Calculated properties

LDA predicts that graphite (C) (P63/mmc) (remark: without LO-TO splitting) has a highest zone-center phonon of 1583 cm⁻¹. In experiments on it, the highest zone-centre phonon is 1338 cm⁻¹ (polycrystal, UV Raman).
PBEsol gives Cs2LiIrC6N6 (Fm-3m) (+2.4% biaxial strain in the (001) plane) (remark: without LO-TO splitting) a highest zone-center phonon of 2218 cm⁻¹.
PBE+D3(BJ) gives cubic InN (-2% biaxial strain in the (001) plane) (remark: without LO-TO splitting) a highest zone-center phonon of 474 cm⁻¹. Measurements on InN (F-43m) find a highest zone-centre phonon of 457 cm⁻¹ (film, Raman scattering).
LDA predicts that tetragonal LaZnSb2 (No. 129) (remark: without LO-TO splitting) has a highest zone-center phonon of 159 cm⁻¹.
MACE-MPA-0 (machine-learned potential) predicts that orthorhombic MgHgZn2O4 (No. 46) (remark: without LO-TO splitting) has a highest zone-center phonon of 548 cm⁻¹.
PBEsol gives HgZnO2 (P3m1) (remark: without LO-TO splitting) a highest zone-center phonon of 560 cm⁻¹.
SevenNet-l3i5 (machine-learned potential) predicts that tetragonal MnCoNiAl (No. 99) (remark: without LO-TO splitting) has a highest zone-center phonon of 354 cm⁻¹.
PBE+D3(BJ) gives trigonal ordered MgS0.5Se0.5 (No. 156) (remark: without LO-TO splitting) a highest zone-center phonon of 382 cm⁻¹.
PET-OMat-S (machine-learned potential) gives sudburyite (PdSb) (No. 194) (remark: without LO-TO splitting) a highest zone-center phonon of 180 cm⁻¹.
PBEsol gives cubic Mg3Ag2Se4 (No. 215) (remark: without LO-TO splitting) a highest zone-center phonon of 280 cm⁻¹.
PBE predicts that a sheet of NbSe2 (remark: without LO-TO splitting) has a highest zone-center phonon of 285 cm⁻¹.
PET-OMat-S (machine-learned potential) predicts that tetragonal Ag4SrSe2I2 (No. 123) (remark: without LO-TO splitting) has a highest zone-center phonon of 183 cm⁻¹.
GFN1-xTB (tight binding) predicts that AlB4N5 (R3m) (remark: without LO-TO splitting) has a highest zone-center phonon of 1129 cm⁻¹.
PBEsol predicts that rhombohedral ZnSiN2 (No. 160) (remark: without LO-TO splitting) has a highest zone-center phonon of 999 cm⁻¹.
PBEsol gives B2AsSb (P3m1) (remark: without LO-TO splitting) a highest zone-center phonon of 671 cm⁻¹.
PBE+D3(BJ) predicts that Te-I (+2.4% biaxial strain in the (0001) plane, other dimensions held) (remark: without LO-TO splitting) has a highest zone-center phonon of 127 cm⁻¹. Experiment gives unstrained Te (trigonal, P3121) a highest zone-centre phonon of 140 cm⁻¹ (300 K, Raman scattering).